LaRbO2 in R-3m | evGW@r²SCAN | computed band gap: 5.64 eV
SnTiSe2Te2 in P2/m | rVV10 | a-axis length: 6.230 Å | cell length b: 3.746 Å | lattice constant c: 7.239 Å | crystallographic density Dx: 5.699 g/cc | average nearest-neighbour interatomic distance: 2.725 Å | cell angle beta (conventional cell): 90.76 deg
InAlB2As4 in I-42m | WC | computed smallest valence-to-conduction band gap at the same k-point: 0.331 eV
BiSr4Br5 in C2/m | DD-r²SCANH | computed band gap: 2.70 eV
NiEuGe3 in I4mm | PBEsol | crystallographic density Dx: 7.970 g/cc | average nearest-neighbour interatomic distance: 2.480 Å | a-axis length: 4.288 Å | lattice constant c: 9.711 Å | average distance from the Ni site to its 5 nearest neighbors: 2.335 Å [measured: a = 4.337, c = 9.88 Å (BaNiSn3-type tetragonal, 300 K, powder XRD)]
La2Co4InGa3 in P-4m2, -0.5% uniaxial strain along [001] | PBEsol | density of states within about 0.2 eV of the Fermi energy: 0.648 states/eV per atom | strain energy: 0.150 meV/atom | stress along the uniaxial loading direction (positive for tension): -0.445 GPa
MoV2Se6 in P-6m2 | rev-vdW-DF2 | largest atomic spin magnetic moment: 0.814 Bohr magnetons
AlInSrF6 in P312 | PET-MAD-S 1.6 (machine-learned potential) (remark: without LO-TO splitting) | highest optical phonon frequency at Γ: 550 cm^-1
NbSeSH in R3m, -3% uniaxial strain along [11-20] | DD-r²SCANH | computed band gap: 2.17 eV
Ru6ZrSi5 in Cmmm | PBEsol | density of states within about 0.4 eV of the Fermi energy: 0.286 states/eV per atom | shear modulus (VRH average): 104.5 GPa | E_VRH: 276.6 GPa | VRH Poisson's ratio: 0.323 | aggregate compressional wave velocity VP: 6.705 km s⁻¹ | speed of sound (shear waves, polycrystal): 3.429 km s⁻¹
FeTiSb in P63mc | SCAN+rVV10 (remark: doubtful) | mean atomic volume: 16.7 Å³/atom
C34H30N4S2 in P-1, pressurized to 2 GPa | HSE06+D3(BJ) (remark: doubtful: the step to a band edge, which was taken from another method's bands, may not hold here) | computed band gap: 0.38 eV
TlKI2 in R-3m, pressurized to 4 GPa | DD-RSH-CAM | computed smallest valence-to-conduction band gap at the same k-point: 4.138 eV
NiSeO4 in Cmcm | PBEsol (remark: not the ground state) | mean atomic volume: 11.4 Å³/atom [measured: volume 11.58 Å³/atom (diffraction)]
LiNiY in Pmma | r2SCAN (remark: doubtful) | lattice constant c: 8.667 Å | average distance from the Li site to its 3 nearest neighbors: 2.717 Å
NbS in P-6m2, (10-10) biaxial strain, ε = -1% | r2SCAN | density of states within about 0.2 eV of the Fermi energy: 0.588 states/eV per atom | avg. Fermi velocity vF: 5.828 10⁵ m/s | strain energy: 3.753 meV/atom | average of the two in-plane principal stresses (tension taken as positive): -3.849 GPa
AlAgS2 in R3m | PBEsol | mean atomic volume: 18.0 Å³/atom [measured: AlAgS2 (P3m1): volume 18.14 Å³/atom (diffraction)]
wolframite TaInO4 | PBEsol | strong optical absorption onset E_onset at 10 μm⁻¹: 4.087 eV | R at 589 nm: 16.47 % | refractive index n (λ = 589 nm): 2.366 | extinction coefficient at 589 nm: 0.000 | refractive index n (λ = 193 nm): 1.913
NaCs2NF6 in Fm-3m, pressurized to 9 GPa | rev-vdW-DF2 | directionally averaged hole effective mass (harmonic mean): 5.996 m_0
Mg2PbCl6 in P-31m, +1.5% biaxial strain in the (0001) plane | RS-DDH | computed band gap: 6.21 eV
MnNaRbH6 in F-43m | rSCAN (remark: doubtful: it includes the strain energy of another functional's geometry) | E_f: -0.16 eV atom⁻¹
VGe2 in P6222, +3.6% biaxial strain parallel to (11-20), zero out-of-plane strain | MACE-MPA-0 (machine-learned potential) | strain energy: 41.01 meV/atom | average of the two in-plane principal stresses (tension taken as positive): 10.94 GPa
GaRe2C in P-6m2 | HSE06 (remark: doubtful: it includes the strain energy of another functional's geometry) | E_f: 0.17 eV atom⁻¹
FeGeO3 in Cmcm | PBEsol | mean atomic volume: 9.4 Å³/atom [measured: FeGeO3 (C2/c): volume 11.41 Å³/atom (diffraction)]